According to DFT-HSE06, MgLu2O4 (space group Cmce) has a density of 8.753 g cm⁻³, a ⟨dNN⟩ of 2.033 angstrom, an a-axis lattice constant of 5.338 angstrom, a cell parameter along the b axis of 11.34 angstrom, a c-axis length of 5.492 angstrom and a mean distance d_avg of the 8 nearest atoms from the Lu site of 2.485 angstrom.

At the DFT-PBEsol level, orthorhombic mercury telluride (space group Pmmn, No. 59) shows a density of 7.293 g cm⁻³, a ⟨dNN⟩ of 2.785 angstrom, an a-axis lattice constant of 4.588 angstrom, a cell parameter along the b axis of 14.43 angstrom, a c-axis length of 6.770 angstrom and a mean distance d_avg of the 4 nearest atoms from the Te site of 2.848 angstrom. Experiment gives HgTe (coloradoite, F-43m) a density of 8.07 g/cm³ (natural mineral, specific gravity).

At the DFT-r2SCAN level, YCrF6 (space group R-3) (remark: doubtful: the cell's symmetry or starting geometry may have kept it from a lower structure) shows a density of 3.132 g cm⁻³.

At the DFT-r2SCAN level, trigonal Ta₂ZrSi₃C₆ (space group P3m1, No. 156) shows a density of 6.703 g cm⁻³, a ⟨dNN⟩ of 1.973 angstrom, an a-axis lattice constant of 3.244 angstrom, a c-axis length of 16.56 angstrom and a mean distance d_avg of the 4 nearest atoms from the Zr site of 2.153 angstrom.

At the DFT-HSE06 level, rhombohedral FrRb₂Ag₃As₂ (space group R3̄m, No. 166) shows a density of 5.611 g cm⁻³, a ⟨dNN⟩ of 2.988 angstrom, an a-axis lattice constant of 6.353 angstrom, a c-axis length of 22.04 angstrom and a mean distance d_avg of the 3 nearest atoms from the As site of 2.551 angstrom.

At the DFT-r2SCAN level, orthorhombic AlNiCu (space group Imma, No. 74) shows a density of 6.734 g cm⁻³, a ⟨dNN⟩ of 2.460 angstrom, an a-axis lattice constant of 4.592 angstrom, a cell parameter along the b axis of 4.830 angstrom, a c-axis length of 6.636 angstrom and a mean distance d_avg of the 16 nearest atoms from the Al site of 2.790 angstrom.

At the DFT-r2SCAN level, cubic K₄Ba₄AsP₃ (space group P4̄3m, No. 215) shows a density of 3.202 g cm⁻³, a ⟨dNN⟩ of 3.318 angstrom, an a-axis lattice constant of 7.680 angstrom, a mean P–neighbor distance (8 nearest neighbors) of 3.318 angstrom and a mean As–neighbor distance (8 nearest neighbors) of 3.349 angstrom.

According to DFT-HSE06, orthorhombic SrVNO₂ (space group Ima2, No. 46) has a density of 5.089 g cm⁻³, a ⟨dNN⟩ of 1.900 angstrom, an a-axis lattice constant of 7.441 angstrom, a cell parameter along the b axis of 5.598 angstrom, a c-axis length of 5.784 angstrom and a mean distance d_avg of the 6 nearest atoms from the V site of 1.991 angstrom.

According to DFT-r2SCAN, elpasolite-type NaK₂GaF₆ has a density of 3.413 g cm⁻³, a ⟨dNN⟩ of 2.128 angstrom, an a-axis lattice constant of 8.215 angstrom and a mean K–neighbor distance (12 nearest neighbors) of 2.909 angstrom. Measurements on it find a = 8.258 Å (293 K, powder XRD).

According to HSE06+D3, rhombohedral AlGaSnI₆ (space group R3, No. 146) has a density of 4.162 g cm⁻³, a ⟨dNN⟩ of 2.630 angstrom, an a-axis lattice constant of 7.477 angstrom, a c-axis length of 24.15 angstrom, a mean Ga–neighbor distance (4 nearest neighbors) of 2.610 angstrom and a mean Al–neighbor distance (4 nearest neighbors) of 2.529 angstrom.

At the DFT-HSE06 level, monoclinic lead thiosilicate (space group P2₁/m, No. 11) shows a density of 5.347 g cm⁻³, a ⟨dNN⟩ of 2.320 angstrom, an a-axis lattice constant of 6.695 angstrom, a cell parameter along the b axis of 6.560 angstrom, a c-axis length of 8.490 angstrom and a conventional unit cell angle β of 108.1 deg. As measured, Pb2SiS4 (monoclinic, P21/c) has a density of 5.44 g/cm³ (directly measured density).

At the DFT-r2SCAN level, rhombohedral CaTaO₃ (space group R3c, No. 161) shows a density of 7.238 g cm⁻³, a ⟨dNN⟩ of 2.092 angstrom, an a-axis lattice constant of 5.616 angstrom, a c-axis length of 13.56 angstrom and a mean distance d_avg of the 6 nearest atoms from the Ta site of 2.021 angstrom.

According to DFT-r2SCAN, orthorhombic Al₂Ga₂P₂BiSb (space group Pmm2, No. 25) has a density of 4.852 g cm⁻³, a ⟨dNN⟩ of 2.484 angstrom, an a-axis lattice constant of 4.129 angstrom, a cell parameter along the b axis of 8.257 angstrom, a c-axis length of 5.882 angstrom and a mean distance d_avg of the 4 nearest atoms from the Bi site of 2.671 angstrom.

At the DFT-r2SCAN level, LiAgTe (space group F-43m) shows a density of 5.624 g cm⁻³, a ⟨dNN⟩ of 2.854 angstrom, an a-axis lattice constant of 6.591 angstrom and a mean distance d_avg of the 8 nearest atoms from the Te site of 2.854 angstrom.

At the DFT-HSE06 level, rhombohedral KRbCdSnCl₆ (space group R3, No. 146) shows a density of 3.096 g cm⁻³, a ⟨dNN⟩ of 2.779 angstrom, an a-axis lattice constant of 7.606 angstrom, a c-axis length of 18.25 angstrom, a mean Rb–neighbor distance (9 nearest neighbors) of 3.631 angstrom and a mean K–neighbor distance (9 nearest neighbors) of 3.586 angstrom.

According to DFT-r2SCAN, tetragonal aluminum nitride (space group P4₂/mnm, No. 136) has a density of 3.150 g cm⁻³, a ⟨dNN⟩ of 1.862 angstrom, an a-axis lattice constant of 5.282 angstrom, a c-axis length of 3.098 angstrom and a min. NN distance for Al of 1.862 angstrom. In the lab, AlN (P63mc) shows a density of 3.23 g/cm³ (typical polycrystalline ceramic).